Simulation summary

formula	symmetry	case	theory	remark	result	observed
Ni-Cu-Sn compound Ni2CuSn	P63/mmc, #194	-	LAK	-	density of states within about 0.2 eV of the Fermi level 0.636 states/eV per atom	-
V-Fe compound VFe2	Immm, #71	-	r2SCAN+SOC	doubtful	density of states within about 0.2 eV of the Fermi level 0.435 states/eV per atom; largest spin moment on one atom 2.593 μB; largest orbital moment on one atom, in size 0.043 μB	-
Ti-Zn-Ga compound Ti3Zn2Ga	P4/mmm, #123	under biaxial strain of +0.75% in the (001) plane	r2SCAN+SOC	-	density of states within about 0.2 eV of the Fermi level 0.905 states/eV per atom; energy relative to the unstrained cell 0.697 meV/atom; mean in-plane stress, positive in tension 0.828 GPa	-
Sc-Ag compound ScAg5	P4/mmm, #123	-	DFT-LDA	-	density of states within about 0.2 eV of the Fermi level 0.408 states/eV per atom	-
Mo-Pt compound MoPt3	P4/mmm, #123	-	GGA-PBEsol	-	density of states within about 0.2 eV of the Fermi level 0.700 states/eV per atom; mean Fermi velocity 5.844 10⁵ m/s; shear modulus (Hill average) 121.2 GPa; Young's modulus (Hill average) 319.4 GPa; elastic constant C11 523.2 GPa; elastic constant C12 136.7 GPa	-
Hf-Cu-Al compound HfCuAl2	P4/mmm, #123	-	HSE06 hybrid DFT	-	density of states within about 0.2 eV of the Fermi level 0.270 states/eV per atom; mean Fermi velocity 7.920 10⁵ m/s; shear modulus (Hill average) 78.46 GPa; Young's modulus (Hill average) 192.5 GPa; elastic constant C11 199.0 GPa; elastic constant C12 84.43 GPa	-
Co3PtGeSi3	R3, #146	lattice fixed to that of Co3NiGeSi3	HSE06 hybrid DFT	-	density of states within about 0.2 eV of the Fermi level 0.309 states/eV per atom	-
Ni-In compound Ni5In	P-62m, #189	-	HSE06 hybrid DFT	-	density of states within about 0.2 eV of the Fermi level 0.329 states/eV per atom; spin polarisation near the Fermi level -25.55 %; largest spin moment on one atom 0.888 μB	-
lanthanum iron germanide (LaFe2Ge2)	I4/mmm, #139	-	r2SCAN+SOC	-	density of states within about 0.2 eV of the Fermi level 0.699 states/eV per atom	-
magnesium silicide (Mg2Si)	P4/nmm, #129	-	GGA-PBEsol	-	density of states within about 0.2 eV of the Fermi level 0.286 states/eV per atom; shear modulus (Hill average) 32.63 GPa; Young's modulus (Hill average) 82.04 GPa; elastic constant C11 92.28 GPa; elastic constant C12 34.52 GPa; elastic constant C13 29.98 GPa	Mg2Si (Fm-3m): shear modulus = 47.6 GPa (Voigt average from measured stiffnesses), Young's modulus = 110 GPa (resonant ultrasound)
Ba-Ag-Sn compound BaAgSn	Imm2, #44	-	LDA (VWN)	-	density of states within about 0.2 eV of the Fermi level 0.370 states/eV per atom	-
Zr4Sn2CN	P-3m1, #164	-	r2SCAN meta-GGA	-	density of states within about 0.2 eV of the Fermi level 0.364 states/eV per atom	-
Au-Ag-Zn compound Au5AgZn	P4/mmm, #123	-	r2SCAN+rVV10	-	density of states within about 0.2 eV of the Fermi level 0.259 states/eV per atom	-
Ca-La-Ga compound CaLa2Ga3	P4/mmm, #123	uniaxial strain ε = +2.4% along [001]	GGA-PBEsol	-	density of states within about 0.2 eV of the Fermi level 0.799 states/eV per atom; uniaxial stress, positive in tension 0.710 GPa	-
CuSbSe	Pmn21, #31	-	DFT-LDA	-	density of states within about 0.2 eV of the Fermi level 0.332 states/eV per atom	-
Ca-Hf-Ir compound CaHf2Ir2	I4/mmm, #139	-	optB88-vdW	-	density of states within about 0.2 eV of the Fermi level 0.656 states/eV per atom	-
ordered Hf0.5Zr0.5RuSb	P-4m2, #115	uniaxial strain ε = -1.2% along [110]	GGA-PBEsol	-	density of states within about 0.2 eV of the Fermi level 1.301 states/eV per atom; energy relative to the unstrained cell 1.447 meV/atom; uniaxial stress, positive in tension -1.943 GPa	-
Rh-Ni compound RhNi3	I4/mmm, #139	-	AM05	-	density of states within about 0.2 eV of the Fermi level 1.451 states/eV per atom; mean Fermi velocity 2.358 10⁵ m/s; spin polarisation near the Fermi level -34.94 %; largest spin moment on one atom 0.693 μB	-
Ni-Co compound Ni2Co3	I4/mmm, #139	-	HSE12	-	density of states within about 0.2 eV of the Fermi level 0.234 states/eV per atom; spin polarisation near the Fermi level -21.67 %; largest spin moment on one atom 2.261 μB	-
Ta-Pt compound TaPt2	Immm, #71	at a pressure of 12 GPa	r2SCAN-L	-	density of states within about 0.2 eV of the Fermi level 0.514 states/eV per atom; mean Fermi velocity 6.172 10⁵ m/s	-
W-Mn-Al compound WMnAl	I4mm, #107	-	WC	-	density of states within about 0.2 eV of the Fermi level 0.428 states/eV per atom; mean Fermi velocity 3.377 10⁵ m/s	-
Hf-Al compound HfAl2	Cmmm, #65	-	r2SCAN meta-GGA	-	density of states within about 0.2 eV of the Fermi level 0.293 states/eV per atom	-
zirconium silver oxide (ZrAg5O3)	P31m, #157	-	GGA-PBEsol	-	density of states within about 0.2 eV of the Fermi level 0.152 states/eV per atom	-
Ta-Pd compound TaPd5	Cmmm, #65	(010)-plane biaxial strain: +2.4%, cell clamped out of plane	r2SCAN meta-GGA	-	density of states within about 0.2 eV of the Fermi level 0.498 states/eV per atom; energy relative to the unstrained cell 22.13 meV/atom; mean in-plane stress, positive in tension 9.128 GPa	-
Zr-Cu-Al compound ZrCuAl2	P4/mmm, #123	-	OFR2	-	density of states within about 0.2 eV of the Fermi level 0.390 states/eV per atom; mean Fermi velocity 5.514 10⁵ m/s	-
ordered Zr0.25Ti0.75Au	P4mm, #99	-	r2SCAN meta-GGA	-	density of states within about 0.2 eV of the Fermi level 0.513 states/eV per atom	-
TaNbW2C3	R3m	-	WC	-	density of states within about 0.2 eV of the Fermi level 0.435 states/eV per atom	-
W-Cu-Al compound W3CuAl2	P2/m, #10	lattice fixed to that of Ti3CuAl2	r2SCAN+rVV10	-	density of states within about 0.2 eV of the Fermi level 0.575 states/eV per atom	-
HfNiZn2	F-43m	on the lattice of HfPdZn2	GGA-PBEsol	-	density of states within about 0.2 eV of the Fermi level 0.489 states/eV per atom; mean Fermi velocity 3.973 10⁵ m/s; largest spin moment on one atom 0.000 μB	-
yttrium oxide (YO)	P63/mmc, #194	-	optB86b-vdW	-	density of states within about 0.2 eV of the Fermi level 0.316 states/eV per atom	-
rutile IrO2	-	-	rev-vdW-DF2	-	density of states within about 0.2 eV of the Fermi level 0.507 states/eV per atom	-
CeSH	P63/mmc, #194	-	WC	-	density of states within about 0.2 eV of the Fermi level 1.970 states/eV per atom; spin polarisation near the Fermi level 88.32 %; largest spin moment on one atom 0.844 μB	-